First-principles data

DFT (r2SCAN) predicts that O9Pr4Sr3 (R3) has an atomic volume of 18.2 Å^3/atom.

r2SCAN+rVV10 gives AgHgRbTe2 (I-4m2) an atomic volume of 31.5 Å^3/atom.

DFT (r2SCAN) predicts that Au3Cd2K (P6/mmm) has an atomic volume of 23.0 Å^3/atom.

DFT (r2SCAN) predicts that Hg6PmZn (Fm-3m) has an atomic volume of 24.5 Å^3/atom.

DFT (r2SCAN) predicts that Pd2RhV (P4/mmm) has an atomic volume of 14.2 Å^3/atom.

DFT (r2SCAN) gives NiP2PtSc2 (Pmn21) an atomic volume of 14.8 Å^3/atom.

DFT (r2SCAN) gives Cd2Lu (P6/mmm) an atomic volume of 23.1 Å^3/atom.

DFT-PBE gives HoPd2Ge2 (I4/mmm) an atomic volume of 18.5 Å^3/atom. In experiments on it, the volume is 17.78 Å³/atom (diffraction).

r2SCAN+rVV10 predicts that HLiS (Ama2) has an atomic volume of 15.4 Å^3/atom. Experimentally, it has a volume of 15.90 Å³/atom (diffraction).

r2SCAN+U predicts that Sr3NiScO6 (C2/c) has an atomic volume of 13.2 Å^3/atom.

r2SCAN+rVV10 gives Ba3InN (C2/m) an atomic volume of 35.2 Å^3/atom.

r2SCAN+D3 predicts that alpha-BaCu2Se2 has an atomic volume of 21.2 Å^3/atom. In the lab, it shows a volume of 21.78 Å³/atom (diffraction).